Simulation summary

## AuPtS2 [No. 10]
r2SCAN results
volume: 19.6 Å³ per atom

## ZrSeTe [No. 11]
rev-vdW-DF2 results
volume: 27.9 Å³ per atom

## SnGeS4 [No. 112]
r2SCAN results
volume: 25.4 Å³ per atom

## cubic PbZrO3 [Pm-3m]
r2SCAN results
volume: 14.4 Å³ per atom
observed: PbZrO3 (Pbam): volume 14.27 Å³/atom (100 K, diffraction)

## C6H4ClNO2 [No. 2]
r2SCAN+D3(BJ) results
volume: 10.8 Å³ per atom
observed: volume 11.04 Å³/atom (90 K, diffraction)

## NbS2 [No. 88]
HSE06 results
volume: 20.3 Å³ per atom

## Cu2MnGeSe4 [I-42m]
PBEsol results
volume: 21.6 Å³ per atom

## In3AsS3 [No. 8], (010) in-plane biaxial strain of -2.25%
MACE-MPA-0 (machine-learned potential) results
volume: 28.0 Å³ per atom

## Ru3Al2B2 [Cmmm]
PET-MAD-S 1.6 (machine-learned potential) results
volume: 11.1 Å³ per atom

## In11Nb5 [No. 99]
PBEsol results
volume: 20.0 Å³ per atom

## wurtzite InSb, -1.2% uniaxial strain parallel to [0001]
PBEsol results
volume: 34.4 Å³ per atom
observed: unstrained InSb (F-43m): volume 33.98 Å³/atom (diffraction)

## SbNS2Cl6 [No. 71], external pressure of 4 GPa
PET-OMat-S+D3(BJ) (machine-learned potential) results
volume: 21.6 Å³ per atom
observed: SbNS2Cl6 (Immm) at ambient pressure: volume 26.22 Å³/atom (diffraction)

## AlGaZnS4 [No. 82], (001) in-plane biaxial strain of +2.4%
r2SCAN results
volume: 21.3 Å³ per atom

## Hf5TiC2N4 [C2/m], +0.5% biaxial strain in the (001) plane
PET-MAD-S 1.6 (machine-learned potential) results
volume: 11.7 Å³ per atom

## Co2Mn3 [No. 15]
r2SCAN results
volume: 10.1 Å³ per atom

## PbTl2BeTe4 [No. 42]
PBEsol results
volume: 29.4 Å³ per atom

## AsF4 [No. 1]
r2SCAN+D3(BJ) results
volume: 13.6 Å³ per atom

## C6H12N2PdS4 [No. 2], (100) in-plane biaxial strain of -1%
r2SCAN+D3(BJ) results
volume: 10.8 Å³ per atom

## Cu8Co [No. 139]
PET-OMat-S (machine-learned potential) results
volume: 11.7 Å³ per atom

## Ni3Si [No. 225]
PBEsol results
volume: 10.5 Å³ per atom

## WTiZr2Si4 [No. 6]
r2SCAN results
volume: 15.9 Å³ per atom

## F [R-3m], at 2 GPa
HSE06+D3 results
remark: doubtful: two programs disagree under rVV10
volume: 13.2 Å³ per atom

## Li5Pt [No. 12]
optPBE-vdW results
volume: 16.3 Å³ per atom

## HgCd2MgS4 [No. 156]
PBEsol+D3 results
volume: 24.0 Å³ per atom

## CdUCa2O6 [No. 225]
SCAN+rVV10 results
volume: 15.0 Å³ per atom

## Al7P2As3N2 [No. 160]
r2SCAN results
volume: 18.4 Å³ per atom

## Pt5Gd2Si2 [No. 123]
TM results
volume: 17.0 Å³ per atom

## Fe3Nb2 [No. 139]
PET-OMat-S (machine-learned potential) results
volume: 14.0 Å³ per atom

## CdTl2MgF6 [No. 123], external pressure of 12 GPa
r2SCAN results
volume: 13.7 Å³ per atom

## Al3NiHf2 [No. 166]
HSE06 results
volume: 16.2 Å³ per atom

## RbKMg2BiSb [Pmm2]
PBEsol results
volume: 33.2 Å³ per atom

## Pb2HfSnO6 [Fm-3m]
r2SCAN results
volume: 13.8 Å³ per atom